First-principles data

| crystal | symmetry | system | method | remark | theoretical lowest direct bandgap [eV] | experiment |
|---|---|---|---|---|---|---|
| Ga5AlN6 | Cm | biaxial ε∥ = -1.2%, (001) plane | HSE06@PBE | - | 3.659 | - |
| Cs2HgO2 | I4/mmm | - | RPBE | - | 2.257 | - |
| cubic perovskite CaSnO3 | - | - | PBE | - | 2.008 | - |
| B3NP2 | P3m1 | +1.5% uniaxial deformation along [11-20] | HSE06@PBE | - | 1.267 | - |
| rock-salt CaTe | Fm-3m | -1% uniaxial deformation along [001] | GW (G₀W₀@PBE) | - | 3.905 | - |
| rutile MgF2 | P42/mnm | on the lattice of CoF2 | HSE06 | - | 9.078 | unstrained MgF2 (P42/mnm): band gap 12.2 eV |
| Mg2ZnCl6 | C2/m | biaxial ε∥ = -1%, (001) plane | PBE+D3(BJ) | - | 4.922 | - |
| c-HfO2 | - | - | GW (G₀W₀@PBEsol) | - | 5.185 | HfO2 (phase not stated): smallest direct gap 5.9 eV |
| YAlS3 | R-3c | at a pressure of 2.5 GPa | HSE06 | - | 2.279 | - |
| ordered Ge2.5Sn0.5N4 | Pm | under biaxial strain of +1% in the (100) plane, other dimensions fixed | HSE06 | - | 2.526 | - |
| Al4PAs2Sb | Pmm2 | - | HSE06@PBE | - | 1.378 | - |
| Ba2BiTaO6 | Pmm2 | - | PBE0@PBE | - | 4.104 | Ba2BiTaO6 (R-3): band gap 3.2 eV (film, 40 nm, optical absorption) |
| ordered Sn0.75Si0.25O2 | P2/m | at a pressure of 5 GPa | PBEsol | - | 1.610 | - |
| HfSnSSe3 | P3m1 | - | HSE06@PBE | - | 1.970 | - |
| beta-Mg2P2O7 | C2/m | biaxial ε∥ = -0.8%, (001) plane | PBE0@PBE | - | 8.495 | - |
| CaCd2As2 | P-3m1 | - | HSE06@PBE | - | 0.888 | - |
| GaAl2P3 | P3m1 | biaxial ε∥ = -1.6%, (0001) plane | GW (G₀W₀@PBE) | - | 3.276 | - |
| BiVO4 | Cmmm | - | WC | doubtful: the gap is so narrow that the bands may be crossed or inverted | 0.054 | - |
| SC16 GaAs | - | - | PBE0 | doubtful: the k-mesh, or the interpolation on it, may be too coarse | 0.603 | GaAs (sphalerite, F-43m): band gap 1.42 eV (298 K) |
| Pb2HfSnO6 | C2/m | - | PBE | - | 2.485 | - |
| InAlPSb | P3m1 | - | PBEsol | doubtful: the gap is so narrow that the bands may be crossed or inverted | 0.084 | - |
| SnO2 | P-3m1 | - | GW (G₀W₀@PBE) | - | 3.203 | SnO2 (P42/mnm): band gap 3.5 eV (approximate) |
| ordered Ge0.5Si0.5O2 | Cmmm | -1% uniaxial deformation along [100] | GW (G₀W₀@PBE) | - | 5.617 | - |
| Sr2AlNbO6 | P4/mmm | - | HSE06@PBE | - | 3.099 | - |
| Cd3Be3SSe5 | P3m1 | biaxial ε∥ = -1.5%, (0001) plane | PBEsol+D3 | - | 0.848 | - |
| TiGeO4 | F-43m | - | PBE0 | - | 6.678 | - |
| monoclinic K2SnBr6 | - | - | HSE06@PBE | - | 2.869 | - |
| ordered Hf0.5Zr0.5O2 | P-4m2 | biaxial ε∥ = +1.5%, (001) plane | GW (G₀W₀@PBE) | - | 5.687 | - |
| FeAsS | P2_1/c | - | HSEsol | doubtful | 1.652 | band gap 0.78 eV |
| NbS2Cl2 | C2/m | -3.6% uniaxial deformation along [001] | WC | - | 1.293 | - |
| NiAs-type MgTe | - | - | HSE06@PBE | - | 2.826 | MgTe (F-43m): band gap 3.67 eV (2 K) |
| cubic PbHfO3 | Pm-3m | - | PBE | - | 2.431 | PbHfO3 (perovskite, Pbam): band gap 3.4 eV (optical measurement) |